Co(0001) [P63/mmc] grown on Au(111) [Fm-3m] was studied in r2SCAN+rVV10, where its ideal work of separation equals 3.00 J m-2, its minimum distance across the interface d_min equals 2.51 Å and its ΔΦ (Co relative to Au) equals -0.316 eV.
CaWO4(112) [I41/a] grown on BaNiF6(10-10) [R-3m] was studied in r2SCAN+rVV10, where its ideal work of separation equals 0.587 J m-2, its minimum distance across the interface d_min equals 2.30 Å and its interface dipole equals 0.163 eV.
Within r2SCAN+rVV10, P-4m2 InGaAs2(100) [zincblende (110)] on R-3m CdCN2(01-12) is found to have an ideal work of separation of 0.481 J m-2, a minimum distance across the interface d_min of 2.34 Å and an interface dipole of 0.736 eV.
Within r2SCAN+rVV10, R-3m Sr2NBr(10-14) on Pm-3m BaSnO3(110) is found to have an ideal work of separation of 0.861 J m-2, a minimum distance across the interface d_min of 2.39 Å and an interface dipole of -1.39 eV.
P63/mmc Hf2S(0001) on Pnma GeSe(100) was studied in r2SCAN+rVV10 with HSE06 band edges (remark: this method failed a lab check: a barrier's change between two metals on one substrate), where its ΦBn equals 0.0433 eV and its ΦBp equals 1.29 eV.
As measured, ZnGeAs2 (I-42d) has a formation enthalpy of -73.2 kJ/mol, or -0.19 eV/atom. chalcopyrite ZnGeAs2 in I-42d, No. 122 was studied in r2SCAN, where its enthalpy of formation equals -0.23 eV atom⁻¹.
the Al3Sb/a-HfO2 interface was studied in r2SCAN (remark: a learned potential made the glass), where its electrode work function (WF) after interface cleavage equals 4.26 eV and its rigid work of separation equals 1.96 J m-2.
In the lab, LaAlGe (I41md) shows a band gap of 0 eV (a metal, no gap). Within r2SCAN, LaAlGe (lanthanum aluminum germanide) in I41md, No. 109 is found to have a theoretical bandgap energy of 0.00 eV.